DFT results

| formula | symmetry | functional | remark | result | observed |
|---|---|---|---|---|---|
| Ga$_4$AsP$_3$ | I-42m, #121 | B3PW91 | - | calculated band gap 2.50 eV | GaP0.75As0.25 (alloy, F-43m): band gap 2.12 eV (300 K, indirect, single-crystal epitaxial film, optical measurement) |
| Zn$_2$Mg$_2$STe$_3$ | Pmm2, #25 | DFT (PBEsol) | - | bulk modulus 46 GPa | - |
| B2 CuPd | - | r2SCAN+SOC | - | volume 13.2 Å³/atom | volume 13.34 Å³/atom (diffraction) |
| Pb5C4Ge | I-4m2 | PET-OMat-S (machine-learned potential) | - | lowest optical phonon at the zone centre (negative if imaginary) 34.14 cm⁻¹ | - |
| Mg2LaInSi | I4mm | DFT (PBEsol) | - | energy of formation -0.40 eV/atom | - |
| Pd$_4$InCa$_3$ | Im-3m, #229 | DFT (PBEsol) | - | energy of formation -0.62 eV/atom | - |
| Ni$_4$TiSc | F-43m, #216 | DFT (PBEsol) | without LO-TO splitting | top optical phonon 381 cm-1 | - |
| Sn$_3$Ge$_6$Si | R3m, #160 | hybrid DFT (HSE06) | - | density of states within about 0.2 eV of the Fermi level 0.022 states/eV per atom | - |
| Cs2PtI6 | Fm-3m | PET-OMAD-S (machine-learned potential) | - | volume 40.0 Å³/atom | volume 38.59 Å³/atom (diffraction) |
| Zn$_2$BeMgO$_4$ | I-42m, #121 | SevenNet-l3i5 (machine-learned potential) | - | lowest optical phonon at the zone centre (negative if imaginary) 162.7 cm⁻¹ | - |
| CuAl2-type diiron boride | - | v2-sregTM | - | density of states within about 0.2 eV of the Fermi level 0.594 states/eV per atom; spin polarisation near the Fermi level -18.48 %; largest spin moment on one atom 2.155 μB | ordered moment 1.9 μB (tetragonal CuAl2-type, for Fe) |
| NbTaLi$_2$O$_6$ | Imm2, #44 | DFT (r2SCAN) | - | energy of formation -2.76 eV/atom | - |